First-principles data

Zr$_{3}$O (#182) by PBE -> crystal density 6.667 g cm⁻³, average nearest-neighbor distance 2.277 Å, a 5.652 Å, cell parameter along the c axis 5.216 Å, minimum nearest-neighbour distance for Zr 2.277 Å [expt.: Zr3O (P6322): a = 5.617, c = 5.185 Å (powder, doped, neutron diffraction)]
ZrHfO$_{4}$ (#65) by PBE -> crystal density 7.144 g cm⁻³, average nearest-neighbor distance 2.108 Å, a 6.903 Å, lattice parameter b 6.920 Å, cell parameter along the c axis 3.248 Å, minimum nearest-neighbour distance for Zr 2.108 Å